DFT results

When W(Hf) in m-hafnium dioxide (1-in-8 replacement) is calculated with GGA-PBE, the total magnetization of the cell is 2 Bohr magnetons.
We ran DFT-LDA on a 2D sheet of trigonal InGaSeTe (space group P3m1) (1 ML) and found that its computed bandgap energy is 0.40 eV.
When monoclinic MgZnGe2O6 (space group C2/c) is calculated with LDA+U (remark: doubtful: it includes the strain energy of another functional's geometry), the ΔE_mix vs. C2/c MgGeO3 and C2/c ZnGeO3 is 1.644 meV/atom.
When cubic GaB3P4 (space group P-43m) is calculated with r²SCAN, the CBM effective mass is 0.26 m_0.
When Ga2Al2GeO8 (space group C2/m) is calculated with GGA-PBE, the m_h* (harmonic average over directions) is 2.829 m_0.
When the (0001) rhombohedral GaAlO3 surface (space group R-3) (4.5 Å thick film) is calculated with GGA-PBE, the EA is 3.23 eV.
We ran GGA-PBEsol on the (110) B2 ScAg surface (14.4 Å thick film) and found that its surface energy γ is 1.29 J/m^2.
When the (11-20) lonsdaleite germanium surface (4.0-Å-thick slab passivated with hydrogen) is calculated with GGA-PBE, the EA is 2.77 eV.
We ran GGA-PBE on V(C)^0 (site 1 of 3) in rhombohedral Hf4ZrC5 (space group R-3m) (30-site supercell, all Δμ = 0 relative to the elemental phases) and found that its formation energy is 0.98 eV.
We ran GGA-PBEsol on Li(i)^0 in CuAl2-type chromium diantimonide (periodic cell with 24 atoms) and found that its maximum atomic displacement in the host lattice is 0.341 Å.
We ran HSE06@PBE on the (11-20) surface of Cd3ZnSe4 (space group P3m1) (8.4 Å film) and found that its ionization energy is 6.43 eV.
When rock salt manganese monoxide (space group Fm-3m) is calculated with GGA-PBEsol (remark: not the ground state), the atomic volume is 10.2 Å^3/atom. In experiments on it, the volume is 11.02 Å³/atom (diffraction).
We ran vdW-DF-C09 on Fe(Cu) in theta-CuGa2 (space group P4/mmm) (1-in-8 replacement) and found that its DOS near E_F (about ±0.4 eV) is 0.303 states/eV per atom.
We ran GGA-PBEsol on monoclinic Y3ScSi6N8O6 (space group Cm) and found that its m_h* (harmonic average over directions) is 1.496 m_0.
We ran HSE06@PBE on the (10-11) surface of CaAl2Si2-type BaCd2As2 (space group P-3m1) (13.9 Å film) and found that its EA is 3.72 eV.
We ran MACE-MPA-0 (machine-learned potential) on the (11-20) rhombohedral WTi3C4 surface (space group R-3m) (4.6 Å thick film) and found that its surface energy γ is 3.23 J/m^2.
When As(Te) (next to 3 Sb) in a sheet of BiSbSTe2 (12.5% As doping) is calculated with GGA-PBEsol (remark: doubtful: the cells may be in different spin or electronic states, so their differences needn't come from the stated change), the computed largest gap near E_F is 0.667 eV.
We ran GGA-PBEsol on the (010) orthorhombic tantalum(V) oxide surface (space group Cmmm) (6.5 Å thick film) and found that its mean nearest-neighbor separation is 1.927 Å, its slab thickness between the outermost nuclei is 4.521 Å and its smallest interatomic separation is 1.879 Å.
When the (110) surface of WMo (space group Cmme) (5.1 Å film) is calculated with EAM (force field), the surface energy γ is 2.76 J/m^2.
We ran GGA-PBEsol on the (010) facet of sinoite (disilicon dinitride oxide) (5.5 Å thick film) and found that its surface energy γ is 2.16 J/m^2.
When V(Ge)^0 (site 1 of 3) in monoclinic SnGe3O8 (space group P2) (periodic cell with 24 atoms) is calculated with r²SCAN, the total magnetization of the cell is 4 Bohr magnetons and the max. atomic spin moment m_s is 0.644 Bohr magnetons.
We ran GGA-PBE on the (11-20) rhombohedral In2PSb surface (space group R3m) (8.9 Å thick film) and found that its surface energy γ is 0.36 J/m^2.
When the (110) molybdenum surface (6.7 Å thick film) is calculated with MEAM (force field), the surface energy γ is 2.84 J/m^2. When Mo (bcc, Im-3m) is measured, the mean surface energy is 2.2 J/m².
We ran DFT-LDA on the (100) anatase-type stannic oxide surface (space group I41/amd) (4.0 Å thick film) and found that its EA is 5.81 eV. Measurements on SnO2 (P42/mnm) find an electron affinity of 4.3 eV.
When the (010) surface of TiNiAl4 (space group Amm2) (5.9 Å film) is calculated with MEAM (force field), the surface energy γ is 1.45 J/m^2.
We ran GGA-PBEsol on P(As) (site 2 of 4) in orthorhombic GaAl5As6 (space group Pmm2) (1-in-12 replacement) and found that its a-axis length is 4.003 Å, its unit-cell edge length b is 12.02 Å, its length of lattice vector c is 5.654 Å, its average distance from the dopant site to its 4 nearest neighbors is 2.387 Å and its relative variation of the volume per atom is -0.976 %.
We ran GGA-PBE on the (010) surface of GeSiO4 (space group Cmmm) (12.3 Å film) (remark: doubtful: it includes the strain energy of another functional's geometry) and found that its surface energy γ is 0.87 J/m^2.
We ran revPBE on the (100) orthorhombic HfIrSi2 surface (space group Pmn21) (4.0 Å thick film) and found that its DOS near E_F (about ±0.2 eV) is 0.604 states/eV per atom.
We ran GGA-PBEsol on the (001) cubic scandium mononitride surface (11.3 Å thick film) and found that its surface energy γ is 1.46 J/m^2.
When the (110) cubic aluminium phosphide surface (3.9 Å thick film) is calculated with HSE06@PBE, the EA is 3.49 eV.
We ran GGA-PBE on the (110) tetragonal TiZrC2 surface (space group P4/mmm) (6.8 Å thick film) and found that its DOS near E_F (about ±0.2 eV) is 0.265 states/eV per atom.
We ran GGA-PBE on the (10-11) facet of brizziite (sodium antimonate) (13.5 Å thick film) and found that its mean nearest-neighbor separation is 2.056 Å, its slab thickness between the outermost nuclei is 13.16 Å and its smallest interatomic separation is 1.867 Å.